Calculated properties

F4 Mg1 Ni1 (space group Cmmm); GGA-PBE; largest atomic spin magnetic moment 1.663 μB
Eu2 O1 Te1 (space group R-3m), uniaxially strained by +2.4% along [11-20]; GGA-PBE; average electron speed at the Fermi level 1.436 10⁵ m/s; largest atomic spin magnetic moment 6.601 μB; strain energy 1.567 meV/atom; σ (uniaxial, tension positive) 0.893 GPa
SnSiO4 (space group Cmmm), +1.5% biaxial strain in the (001) plane; SevenNet-0+D3(BJ) (machine-learned potential); mean atomic volume 10.3 A^3/atom
Sb10 Se3 (space group R-3m); PBE+D3(BJ); electronic density of states near the Fermi level (within about 0.4 eV) 0.185 states/eV per atom
Co1 Ni3 Si8 (space group Cmmm), +1% equibiaxial strain in (001); GGA-PBEsol; calculated VBM–CBM gap 0.00 eV
cubic antiperovskite Ca3SnO; r²SCAN; crystal density 3.764 g/cm³; mean nearest-neighbor separation 2.613 Å; lattice parameter a 4.827 Å; mean distance d_avg of the 12 nearest atoms from the Sn site 3.413 Å; vs experiment: a = 4.83 Å (cubic antiperovskite)
ordered Hf0.5Zr0.25Ti0.25O2 (space group C222), +1.5% equibiaxial strain in (001); PET-OMat-S+D3(BJ) (machine-learned potential); strain energy 3.452 meV/atom; mean in-plane stress σ_∥ (positive = tensile) 2.712 GPa
Cd1 Hg1 Se3 Zn1 (space group Imm2); SevenNet-l3i5 (machine-learned potential) (remark: without LO-TO splitting); highest phonon wavenumber at q = 0 (without LO–TO splitting) 187 1/cm